DFT results

Sb4SSe2Te3 (Cm, No. 8) / DFT-HSE06 / calculated Eg^dir 0.359 eV
Al2CS (P3m1, No. 156), (11-20) surface plane, 5.2 Å film / HSE06@PBE / calculated Eg^dir 1.627 eV
YIn2GaN4 (Cm, No. 8), (010) surface plane, 3.6 Å film / HSE06@PBE / calculated Eg^dir 2.499 eV
β-KBiS2, (11-20) surface plane, 10.2 Å film / LAK / calculated Eg^dir 1.561 eV; vs experiment: bulk KBiS2 (alloy, Fm-3m): band gap 1.23 eV (diffuse reflectance)
ordered In0.5Al0.5N (R3m, No. 160), (11-20) surface plane, 6.6 Å film / DFT (LDA) / calculated Eg^dir 1.297 eV; vs experiment: In0.5Al0.5N (alloy, wurtzite, P63mc): optical gap 2.56 eV (film, sputtered on sapphire, degenerate n-type 10^20-10^21 cm-3, Burstein-Moss shifted)
Mg5S4Se (R3m), (11-20) surface, 6.0 Å film / DFT-HSE06 / calculated Eg^dir 3.912 eV
ScCuTe2 (P3m1, No. 156), (11-20) surface plane, 8.5 Å film / HSE03 / calculated Eg^dir 1.685 eV
InGa2N3 (Cmc21), (100) surface, 14.9 Å film / HSE06@PBE / calculated Eg^dir 2.283 eV
Pb3SnI8 (P2/m, No. 10), sheet, 1 layer / DFT (LDA) / calculated Eg^dir 2.278 eV
RbAuBr3 (C2/m, No. 12), (010) surface plane, 11.2 Å film / HSE06@PBE / calculated Eg^dir 1.766 eV
PbSnO3 (Cmcm, No. 63), (110) surface plane, 12.4 Å film / PBEsol0 / calculated Eg^dir 3.555 eV; vs experiment: bulk PbSnO3 (Fd-3m): band gap 2.8 eV (powder, UV-vis diffuse reflectance)
WSeTe (P-3m1, No. 164), sheet, 1 layer / rev-vdW-DF2 / calculated Eg^dir 1.348 eV
MgCd2S3 (Pmn2_1, No. 31), (100) surface plane, 6.1 Å film / HSE06@PBE / calculated Eg^dir 3.149 eV
Cs2PtC2 (P-3m1, No. 164) / DFT-PBE / calculated Eg^dir 1.262 eV
ordered SnS0.5Se0.5 (Pmn2_1, No. 31), (100) surface plane, 4.1 Å film / DFT-HSE06 / calculated Eg^dir 1.599 eV
Ir2SbAsS2 (P2_1, No. 4), (001) surface plane, 5.9 Å film / HSE06@PBE / calculated Eg^dir 0.987 eV
ZrSSe (P3m1, No. 156), sheet, 1 layer / HSE06@PBE / calculated Eg^dir 2.320 eV
AlSb (F-43m), (110) surface, 4.4 Å film / HSE06@PBE / calculated Eg^dir 2.185 eV; vs experiment: bulk AlSb (zincblende, F-43m): smallest direct gap 2.22 eV
InGaAl2Sb4 (Cm, No. 8), (010) surface plane, 11.0 Å film / DFT (LDA) / calculated Eg^dir 0.664 eV
ordered Sn0.25Si0.75C (P3m1, No. 156), (11-20) surface plane, 6.4 Å film / DFT-PBEsol / calculated Eg^dir 0.949 eV
BaTeS2 (P-42_1m, No. 113), (100) surface plane, 7.2 Å film / DFT-PBEsol / calculated Eg^dir 1.472 eV
Cd2SeS (Pmn21), (100) surface, 8.6 Å film / DFT-PBE / calculated Eg^dir 1.507 eV
LuScAlN3 (Imm2, No. 44), (010) surface plane, 9.0 Å film / DFT-r2SCAN / calculated Eg^dir 1.020 eV
1T-SnSe2 (P-3m1, No. 164), sheet, 4 layers / HSE06@PBE / calculated Eg^dir 1.477 eV; vs experiment: bulk SnSe2 (P-3m1): smallest direct gap 1.62 eV (optical measurement)
PdPtS2 (Pmm2, No. 25), (110) surface plane, 9.0 Å film / DFT-PBE (remark: doubtful: the gap is so narrow that the bands may be crossed or inverted) / calculated Eg^dir 0.309 eV
TiSiC2 (P3m1, No. 156), (11-20) surface plane, 9.7 Å film / HSEsol / calculated Eg^dir 1.723 eV
CdZnAsI (R3m), (11-20) surface, 4.4 Å film / DFT-PBE / calculated Eg^dir 2.614 eV
LiAuO (I4/mmm, No. 139) / HSE06+D3(BJ)-ATM / calculated Eg^dir 2.696 eV
hexagonal ZnS / PBE+D3 / calculated Eg^dir 2.313 eV; vs experiment: band gap 3.91 eV (2H, 2 K, gap at Gamma)
Te (P3121), (0001) surface, 6.0 Å film / HSEsol / calculated Eg^dir 1.133 eV; vs experiment: bulk Te (P3121): band gap 0.33 eV (0 K)
MgO (Fm-3m), (001) surface, 4.2 Å film / HSE06@PBE / calculated Eg^dir 4.976 eV; vs experiment: bulk MgO (Fm-3m): band gap 7.8 eV (direct)
PbSiO4 (Pmn21) / HSE06@PBE / calculated Eg^dir 1.596 eV